PBEsol run on lithium lead arsenide (LiPbAs) in P42/mmc finished: mean atomic volume = 27 Å^3/atom
optB88-vdW run on tungsten molybdenum sulfide (WMo3S8) in Pmm2, +2.4% biaxial strain in (010), no Poisson relaxation finished: effective mass of electrons = 0.62 m0
PBEsol run on gallium aluminum nitride (GaAlN2) in P3m1, -1.5% axial strain along [1-100] at fixed cross-section finished: elastic strain energy = 2.918 meV atom⁻¹, uniaxial tensile stress (negative in compression) = -5.557 GPa
PBE+U run on ScZn3CrO6 in R3m finished: theoretical k-mesh bandgap (can be wider than the actual bandgap, values under 0.1 eV given as 0) = 0.00 eV
PBEsol run on magnesium zinc oxide (MgZn4O5) in C2/m, -1.5% biaxial strain in (001), no Poisson relaxation finished: elastic strain energy = 5.807 meV atom⁻¹, mean in-plane stress (negative in compression) = -6.684 GPa
PET-OMat-S (machine-learned potential) run on manganese cobalt boride (MnCoB2) in I-4m2 finished: K0 = 280 GPa
PBE run on Li-Ag compound LiAg2 in P-3m1 finished: theoretical electronic band gap = 0.0 eV
PBEsol run on AuAlGa in F-43m finished: lowest zone-center optical phonon frequency (negative if imaginary) = 159.3 1/cm
PBE run on AlCsSeTe in Fmmm, +3% uniaxial strain parallel to [010] finished: cell length a = 6.990 Å, b lattice parameter = 12.79 Å, unit cell dimension c = 12.99 Å, D_calc = 4.190 g cm⁻³, average nearest-neighbour interatomic distance = 2.771 Å, smallest first-neighbour distance of cesium = 3.495 Å
PBEsol run on BaS (barium monosulfide) in P63/mmc, +0.8% uniaxial strain parallel to [1-100] finished: mean atomic volume = 32 Å^3/atom; vs expt.: unstrained BaS (Fm-3m): volume = 32.58 Å³/atom (diffraction)
SevenNet-0 (machine-learned potential) run on hafnium zirconium oxide (Hf3ZrO8) in P1, shear strain of +1.5% between the [010] and [001] directions finished: elastic strain energy = 0.704 meV atom⁻¹, shear stress τ = 1.277 GPa
PBEsol run on Ta-W-Al compound TaWAl6 in C2/m finished: DOS within ~0.2 eV of EF = 0.400 states/eV per atom
LAK run on alpha-quartz silicon(IV) oxide, -0.5% isotropic strain within the (0001) plane finished: mean atomic volume = 12 Å^3/atom; vs expt.: unstrained SiO2 (P3121): volume = 12.58 Å³/atom (diffraction)
HSE06@PBE run on potassium bismuth telluride (KBiTe2) in R-3m, +1.6% biaxial strain in (0001), no Poisson relaxation finished: theoretical direct band gap = 1.686 eV
r2SCAN run on GeHfO4 in P21 finished: effective mass of electrons = 0.68 m0
PET-OMat-S (machine-learned potential) run on Fe-Co-Pt compound Fe2Co3Pt in Cmmm, +0.8% isotropic strain within the (100) plane finished: elastic strain energy = 1.716 meV atom⁻¹, mean in-plane stress (negative in compression) = 2.778 GPa
PBE+D3(BJ) run on MgTiO3 (magnesium titanium trioxide) in P4mm finished: mean atomic volume = 12 Å^3/atom; vs expt.: MgTiO3 (R-3): volume = 10.25 Å³/atom (diffraction)
HSE06@PBE run on Ga2Al2SbAs3 in R3m, +1.5% biaxial strain in the (11-20) plane finished: theoretical electronic band gap = 0.8 eV
PBE+U run on rutile nickelous fluoride in P42/mnm finished: theoretical direct band gap = 4.983 eV; vs expt.: band gap = 9.0 eV
PBE+D3(BJ) run on PbAg2GeO4 in P-3m1 finished: DOS within ~0.2 eV of EF = 0.368 states/eV per atom
HSE06 run on Al3PAsSb in Imm2 finished: theoretical electronic band gap = 1.8 eV
WC run on B1 scandium(III) nitride, +1% uniaxial strain parallel to [001] finished: DOS within ~0.2 eV of EF = 0.026 states/eV per atom, elastic strain energy = 1.258 meV atom⁻¹, uniaxial tensile stress (negative in compression) = 3.611 GPa
PBE run on Ir2CoNi5Si8 in Pm, +1% uniaxial strain along [010] finished: DOS within ~0.4 eV of EF = 0.321 states/eV per atom, elastic strain energy = 0.338 meV atom⁻¹, uniaxial tensile stress (negative in compression) = 0.808 GPa
GFN1-xTB (tight binding) run on In5PAs4 in I-4, -1% isotropic strain within the (001) plane finished: lowest zone-center optical phonon frequency (negative if imaginary) = 38.55 1/cm
PBE run on Li2SnF6 in P-31m, -0.5% uniaxial strain along [11-20] finished: effective mass of electrons = 0.81 m0
PBE0@PBE run on InGaPAs in R3m, -0.75% biaxial strain in the (0001) plane finished: theoretical direct band gap = 1.488 eV
PBEsol run on Co-Pt-Ni compound Co2PtNi2 in R-3m finished: theoretical electronic band gap = 0.0 eV
HSEsol run on Sn2SiGeO8 in Pmmm finished: theoretical electronic band gap = 2.8 eV
PBE run on SrGeS2 in Pmc21 finished: theoretical electronic band gap = 0.8 eV
SCAN run on Ta-Ru compound TaRu3 in P63/mmc finished: DOS within ~0.2 eV of EF = 1.244 states/eV per atom
GLLB-SC run on yttrium scandium gallium nitride (YScGa4N6) in Cm, -2.4% isotropic strain within the (001) plane finished: effective mass of electrons = 0.39 m0
PBEsol run on LiC in P-6m2 finished: D_calc = 2.014 g cm⁻³, average nearest-neighbour interatomic distance = 2.157 Å, cell length a = 2.306 Å, unit cell dimension c = 3.393 Å, shortest distance between lithium and a neighbouring atom = 2.157 Å; vs expt.: LiC (orthorhombic, Immm): density = 1.31 g/cm³ (X-ray)